DFT results

Br3Sb (#146) / r²SCAN+D3 / hole effective mass in the heaviest direction: 1.867 mₑ / separation ΔE between the top valence band and the next lower band at the hole band edge: 0.45 eV / ⟨m*⟩(heavier carrier)/⟨m*⟩(lighter carrier): 1.37 / larger of the average electron and hole effective masses: 1.47 mₑ
CsLiBrCl (P4/nmm) / r²SCAN+rVV10 / crystal density: 3.49 g/cm3 / energy above the lowest-energy combination of other phases: 43 meV/atom / atomisation energy per atom: 3.35 eV per atom
Mn3Pd3Ge2As (P-62m) / r²SCAN, from the Fermi surface / mean plasma frequency: 3.71 eV
L12 LaPd3 / DFT (r2SCAN) / electrical resistivity due to phonon scattering at 300 K in the direction of highest conductivity, calculated with r²SCAN: 7.79 μΩ cm / maximum-to-minimum directional resistivity ratio from the r²SCAN functional: 1 / ρ_ph(77 K) from Ziman's formula with r2SCAN: 1.54 μΩ cm / r2SCAN relative temperature coefficient of the electron-phonon resistivity, d(ln ρ)/dT, at 300 K: 0.35 % per K / Drude transport lifetime τ_tr at T = 300 K: 29.5 fs / Drude plasma frequency calculated with r2SCAN: 4.61 eV
O3PbSr2 (#5) / the Bethe-Salpeter equation (on r²SCAN's bands) / BSE binding energy of the lowest singlet exciton: 0.521 eV / first bright exciton energy above S_1: 0.000 meV / first bright exciton's total oscillator strength: 0.96 per nm³ / oscillator strength f of the lowest-energy bright exciton, maximized over light polarization: 2.9 per nm³ / singlet–triplet energy gap ΔE_ST: 169.8 meV
AgCrGeS4 (#12) / DFT (r2SCAN) / largest atom-resolved magnetic moment: 2.79 Bohr magnetons / μ_0M_s: 0.00 T / ferromagnetic stabilization energy relative to the lowest competing magnetic order: -5 meV per magnetic atom
CaCl2 (C2/m) / hybrid DFT (HSE06) / formation energy per atom: -2.53 eV per atom [observed: CaCl2 (Pnnm): formation enthalpy = -795.4 kJ/mol (298 K)]
AlB2 (#191) / DFT-PBEsol / isochoric thermal pressure coefficient γ_V at 300 K calculated with PBEsol: 5.14 MPa/K
Ge2K2Se5 (#15) / r²SCAN+rVV10 / crystal density: 3.77 g/cm3 / energy above the lowest-energy combination of other phases: -6 meV/atom / atomisation energy per atom: 3.40 eV per atom [observed: Ge2K2Se5 (monoclinic, first modification): density = 3.59 g/cm³ (directly measured density)]
Nb2NS2 (P-3m1) / r²SCAN, from the Fermi surface / mean plasma frequency: 3.91 eV
CsNb3O8 (#63) / r²SCAN+rVV10 / crystal density: 4.62 g/cm3 / energy above the lowest-energy combination of other phases: 13 meV/atom / atomisation energy per atom: 6.54 eV per atom
BaP3Pd5 (#63) / a learned potential, quasi-harmonic to first order, on a structure that the potential relaxed and DFT didn't / α_L (directional avg., 300 K, ML potential): 13.1 10⁻⁶/K / average linear CTE (300–1000 K, MLIP): 13.7 10⁻⁶/K / Grüneisen γ (300 K, ML potential): 2.27 / α_V K_T (300 K, ML potential): 5.13 MPa/K / axial thermal expansivity along a at T = 300 K using a machine-learned force field: 17.9 10⁻⁶/K / linear thermal expansion coefficient along the b axis at 300 K from a machine-learned potential: 12.8 10⁻⁶/K
FGe2H3O3 (#157) / DFT (r2SCAN) / formation energy per atom: -1.23 eV per atom
TiTaS4 (P2/m) / DFT (r2SCAN) / atomic volume: 20.3 Å³ per atom
CuH6Na2Pd (#225) / isotropic Eliashberg theory in r²SCAN / r2SCAN superconducting transition temperature from isotropic Eliashberg theory: 4.1 K
Cl6HgPd (#163) / r²SCAN+rVV10 / atomic volume: 22.6 Å³ per atom
Al3AsS2Se (#6), gap: HSE06, wavelength: 589, thickness: 500 / r²SCAN with independent particles and HSE06's gap / spread in the absorption edge across light polarizations: 0.23 eV / α at λ = 589 nm: 0.08 per μm / photovoltaic efficiency limit for an absorber thickness of 500 nm: 3.1 % / IPA optical dielectric constant: 5.65
MoO6SbY (#29) / DFT-PBEsol / atomic volume: 13.4 Å³ per atom
BrLuS (#59) / HSE06+D3 / theoretical E_g (direct): 3.75 eV / crystal density: 5.90 g/cm3 / energy above the lowest-energy combination of other phases: 1 meV/atom [observed: density = 5.67 g/cm³ (FeOCl type, X-ray density)]
alpha-ZrI2 (P21/m) / DFT (r2SCAN) (remark: or more) / effective electron mass m_n* in the direction of largest mass: 50 mₑ
BeSiTh (#187) / r²SCAN+rVV10 / crystal density: 7.83 g/cm3 / energy above the lowest-energy combination of other phases: 10 meV/atom / atomisation energy per atom: 5.70 eV per atom / DOS at E_F: 0.16 per eV per atom
defect chalcopyrite CdIn2Te4 (#82) / PBEsol, harmonic / lowest zone-centre optic phonon wavenumber calculated with PBEsol (negative when imaginary): 45 cm^-1 / highest Γ-point phonon frequency without LO-TO splitting (PBEsol): 174 cm^-1 / minimum phonon wavenumber over wave vectors that double the unit cell (DFT-PBEsol, negative when imaginary): 25 cm^-1 / PBEsol frequency of the most unstable phonon mode (negative, or 0 if no mode is unstable): 0 cm^-1 / maximum lattice vibrational frequency at the PBEsol level: 180 cm^-1 / PBEsol mean phonon frequency ⟨ω⟩: 102 cm^-1 [observed: CdIn2Te4 (I-42m): highest zone-centre phonon = 169 cm⁻¹ (infrared reflectivity)]
Cu2LaMg (#194) / DFT (r2SCAN) / theoretical E_g: 0.00 eV
As4NiPd (#14) / r²SCAN+rVV10 / atomic volume: 16.9 Å³ per atom
SeTeZr (#156) / optB86b-vdW / net spin moment: 0.00 μB per atom
CaHfNa2O4 (#5) / DFT (r2SCAN) / formation energy per atom: -2.87 eV per atom
Cl2Cs2H6O6Te (#14) / the Bethe-Salpeter equation (on r²SCAN's bands) / first bright exciton's total oscillator strength: 0.15 per nm³ / singlet–triplet energy gap ΔE_ST: 374.3 meV / oscillator strength f of the lowest-energy bright exciton, maximized over light polarization: 0.4 per nm³ / BSE binding energy of the lowest singlet exciton: 1.717 eV / first bright exciton energy above S_1: 368 meV / energy difference ΔE between the first non-dark singlet state and the lowest singlet state: 368 meV
Cs2AgScF6 (Fm-3m) / hybrid DFT (HSE06) / theoretical E_g (direct): 5.97 eV
α-N3Rb / G0W0 with spin-orbit coupling / theoretical E_g: 7.73 eV
defect chalcopyrite CdGa2Se4 (#82) / DD-r²SCANH with spin-orbit coupling / theoretical E_g: 2.67 eV [observed: band gap = 2.43 eV (single crystal, photoelectric measurements)]
Ag3Mg5Sb (#193) / DFT (r2SCAN) / spectral width of the hyperbolic region: 0.00 eV / CIELAB chroma: 1 / color coordinate L*: 92 / a* (+ red, − green): 0.00 / b* (yellowness/blueness): 0.00 / minimum principal-axis plasma energy ħω_p,min: 4.52 eV
Al3Sc5 (#193) / DFT (r2SCAN) / majority-minus-minority spin polarisation of the current: 0.0 % / minimum plasma frequency over all directions: 1.82 eV / ω_p (maximum over directions): 2.25 eV / resistivity scaling figure of merit ρ_0 × λ: 21.5 10⁻¹⁶ Ω m² / minimum ρλ over the transport axes: 16.4 10⁻¹⁶ Ω m² / (ρλ)_max (worst axis): 25.6 10⁻¹⁶ Ω m²